| Formula | Space group | System | Method | Remark | Result | lab value |
|---|---|---|---|---|---|---|
| GeSi | Pmma | (100) in-plane biaxial strain of +2.4% | DFT-PBE | - | distance from Ge to its farthest first-shell neighbor 2.489 Å; relative change in the (100) interplanar spacing -0.915 % | - |
| AlAsB2P2 | P3m1 | +2.4% uniaxial deformation along [0001], cell otherwise fixed | PET-MAD-S 1.6 (machine-learned potential) | - | strain energy 7.702 meV per atom; uniaxial normal stress (compression negative) 6.683 GPa | - |
| SSeSn | C2/m | - | PBE+D3(BJ) | - | cell volume per atom 24.1 Å^3/atom | - |
| AsBiP2Sn5Zn | Amm2 | - | r2SCAN+D3(BJ) | - | density of states N(E) averaged over approximately EF ± 0.2 eV 0.399 states/eV per atom | - |
| orthorhombic BaI2 | - | (001) in-plane biaxial strain of +1.5% | DFT-PBE | - | cell volume per atom 45.1 Å^3/atom | unstrained BaI2 (Pnma): volume = 42.18 Å³/atom (diffraction) |
| GeO8SiSn2 | Pm | +1.5% equibiaxial strain in (001), other strain components zero | GW (G0W0 from PBE) | - | theoretical minimum vertical band gap 2.313 eV | - |
| SSe3Sn4 | Pm | - | rVV10 | doubtful: the k-mesh, or the interpolation on it, may be too coarse | cell volume per atom 27.8 Å^3/atom | - |
| InBSH4 | F-43m | - | DFT-PBE | - | formation energy from the elements 0.20 eV/atom | - |
| VMoN2 | P-3m1 | - | DFT (r2SCAN) | without LO-TO splitting | highest optical phonon frequency at Γ 624 1/cm | - |
| AsF5 | I4/m | +1.6% equibiaxial strain in (001), other strain components zero | PBE+D3(BJ) | - | strain energy -0.816 meV per atom; average in-plane normal stress (+ tensile, − compressive) 0.296 GPa | - |
| As4BGa2In | Pm | (001) in-plane biaxial strain of +2.4% | DFT-PBEsol | - | cell volume per atom 22.2 Å^3/atom | - |
| B2 AgSc | - | - | DFT-PBE | - | density of states N(E) averaged over approximately EF ± 0.2 eV 0.865 states/eV per atom; mean Fermi velocity ⟨vF⟩ 4.328 10⁵ m/s; shear modulus (VRH average) 28.22 GPa; Young's modulus (Voigt–Reuss–Hill average) 75.88 GPa; elastic stiffness c11 101.2 GPa; elastic stiffness c12 71.44 GPa | - |
| yttrium scandium nitride YSc2N3 | P-3m1 | - | MACE-MPA-0 (machine-learned potential) | - | bulk elastic modulus 187 GPa | - |
| Co-Ag compound CoAg | P6_3/mmc | - | DFT-PBEsol | - | magnetic moment per atom 0.85 μB per atom | - |
| Ni3Ga2Sb2 | C2/m | - | DFT (LDA) | doubtful: it includes the strain energy of another functional's geometry | formation energy from the elements -0.25 eV/atom | - |
| hafnium titanium tin sulfide HfTiSn2S8 | C2/m | - | MACE-MPA-0+D3(BJ) (machine-learned potential) | - | formation energy from the elements -1.01 eV/atom | - |